Calculations on 2H delafossite silver cobalt oxide with HSE03 yield a computed smallest valence-to-conduction band gap at the same k-point of 3.110 eV. With r²SCAN, we obtain for löllingite (iron diarsenide) a computed smallest valence-to-conduction band gap at the same k-point of 0.700 eV. Calculations on a 2D sheet of MoSSe (biaxially strained in plane by +2%) with DFT-LDA yield a computed smallest valence-to-conduction band gap at the same k-point of 1.496 eV. Calculations on GaBP2 (P-4m2, #115) (with the lattice vectors of AlBP2) with HSEsol yield a computed smallest valence-to-conduction band gap at the same k-point of 1.475 eV. With PBEsol0, we obtain for ordered Sn0.5Ge0.5S0.25Se0.75 (Pm, #6) a computed smallest valence-to-conduction band gap at the same k-point of 1.940 eV. Calculations on ordered MoSe0.25S1.75 (Cm, #8) (+1.5% (001) biaxial strain) with GFN1-xTB (tight binding) (remark: doubtful: it relaxed to a cell whose proportions differ from the given one's by over 8%) yield a computed smallest valence-to-conduction band gap at the same k-point of 1.054 eV. Experiment gives unstrained RbI (rock salt, Fm-3m) a band gap of 6.3 eV (mostly low-temperature values). Calculations on CsCl-type rubidium iodide (Pm-3m, #221) (+1% (001) biaxial strain) with HSE06@PBE yield a computed smallest valence-to-conduction band gap at the same k-point of 4.642 eV. Calculations on barium indium niobate (P4/mmm, #123) with GGA-PBE yield a computed smallest valence-to-conduction band gap at the same k-point of 1.487 eV. Calculations on Cs4TlNbBr12 (R-3m) with SCAN yield a computed smallest valence-to-conduction band gap at the same k-point of 0.815 eV. Calculations on pyrite-type CdSe2 (-1% (001) biaxial strain) with HSE06@PBE yield a computed smallest valence-to-conduction band gap at the same k-point of 1.638 eV. Calculations on yttrium scandium indium nitride (YSc6InN8) (Pmm2, #25) with GGA-PBEsol yield a computed smallest valence-to-conduction band gap at the same k-point of 0.278 eV. In experiments on Mg0.5Zn0.5O (alloy, P63mc), the band gap is 4.5 eV (film). Calculations on ordered Mg0.5Zn0.5O (P3m1, #156) with GGA-PBE yield a computed smallest valence-to-conduction band gap at the same k-point of 1.606 eV. When CdSiP2 (I-42d) is measured, the smallest direct gap is 2.65 eV (298 K). With HSEsol, we obtain for cadmium silicon phosphide chalcopyrite a computed smallest valence-to-conduction band gap at the same k-point of 1.913 eV. With GGA-PBE, we obtain for Cd3SeTe2 (Imm2) a computed smallest valence-to-conduction band gap at the same k-point of 0.404 eV. Calculations on a 2D sheet of Sb2SeTe2 (uniaxial strain ε_xx = -0.5%, x ∥ shortest lattice vector) with GGA-PBEsol yield a computed smallest valence-to-conduction band gap at the same k-point of 0.838 eV. Calculations on GeBi3SbTe7 (P3m1, #156) (under 2 GPa pressure) with LDA (VWN) yield a computed smallest valence-to-conduction band gap at the same k-point of 0.223 eV.